Hf3TiO8 (I-42m); SevenNet-0 (machine-learned potential); volume per atom: 11.0 Å³/atom
ScGe2SbSe5 (P3m1); rVV10; volume per atom: 25.1 Å³/atom
ZrSi3O8 (Cmmm); rigid-ion Morse (force field); volume per atom: 9.4 Å³/atom
ZnCdTe2 (P-4m2); PET-OMat-S (machine-learned potential); volume per atom: 32.8 Å³/atom
CuNiSeTe (R3m); DFT (PBEsol); volume per atom: 17.1 Å³/atom
Ta4Fe4BiSb3 (P-43m); rSCAN; volume per atom: 17.5 Å³/atom
ceria (CeO2); DFT (PBE); volume per atom: 13.6 Å³/atom [lab value: volume 13.18 Å³/atom (298 K, diffraction)]
Ti2TaNbNi4Al8 (Fmm2); RPBE; volume per atom: 15.0 Å³/atom
Pt2SiGe (Pmc21); MACE-MPA-0 (machine-learned potential); volume per atom: 16.0 Å³/atom
α-Al2O3 (R-3c); DFT (PBE); volume per atom: 8.8 Å³/atom [lab value: volume 8.47 Å³/atom (diffraction)]
HfSnO4 (Cmmm); CHGNet 0.3.0 (machine-learned potential); volume per atom: 12.7 Å³/atom
Mg2PBr (P-6m2); PET-OMAD-S (machine-learned potential); volume per atom: 24.2 Å³/atom
ScInO3 (R-3); DFT (PBE); volume per atom: 12.7 Å³/atom
HfZr3Al12 (Amm2); DFT (r2SCAN); volume per atom: 17.1 Å³/atom
Cd2Mg3ZnO6 (P1); DFT (PBEsol); volume per atom: 13.2 Å³/atom
MnP-type PtGe; DFT (r2SCAN); volume per atom: 16.4 Å³/atom [lab value: volume 16.08 Å³/atom (diffraction)]
Ga4AlSb5 (R3m); DFT (PBEsol); volume per atom: 28.6 Å³/atom
D022 NbPd3; DFT (PBEsol); volume per atom: 14.9 Å³/atom [lab value: volume 15.01 Å³/atom (diffraction)]
Sb2STe2 (P21/m); DFT (r2SCAN); volume per atom: 32.5 Å³/atom
In4AsSb3 (Amm2); DFT (r2SCAN); volume per atom: 33.5 Å³/atom
SnSi3Ge4 (Fmm2); DFT (PBE); volume per atom: 23.8 Å³/atom
Ti3Ni3BSi2 (P-62m); DFT (PBEsol); volume per atom: 12.0 Å³/atom
zinc-blende SnC (F-43m); DFT (PBEsol); volume per atom: 15.9 Å³/atom
AgBiS2 (R-3m); MACE-MPA-0+D3(BJ) (machine-learned potential); volume per atom: 21.7 Å³/atom [lab value: AgBiS2 (P-3m1): volume 22.79 Å³/atom (diffraction)]
Al (Fm-3m); DFT (PBEsol); volume per atom: 16.1 Å³/atom [lab value: volume 16.41 Å³/atom (diffraction)]
Cu2In2HfSnO8 (Imm2); DFT (r2SCAN); volume per atom: 12.8 Å³/atom
γ-GaSe (R3m); PBEsol+D3(BJ); volume per atom: 23.1 Å³/atom [lab value: GaSe (P63/mmc): volume 24.13 Å³/atom (diffraction)]
Sb2Se2S (Pnma); PBE+D3(BJ); volume per atom: 25.5 Å³/atom
IrPd (P4/mmm); PET-OMat-S (machine-learned potential); volume per atom: 14.8 Å³/atom
diamond cubic Si; optB88-vdW; volume per atom: 20.4 Å³/atom [lab value: volume 20.02 Å³/atom (298 K, diffraction)]
wurtzite ZnS; PET-OMAD-S+D3(BJ) (machine-learned potential); volume per atom: 18.7 Å³/atom [lab value: volume 19.81 Å³/atom (diffraction)]
Al3AsSb2 (P3m1); DFT (PBEsol); volume per atom: 27.1 Å³/atom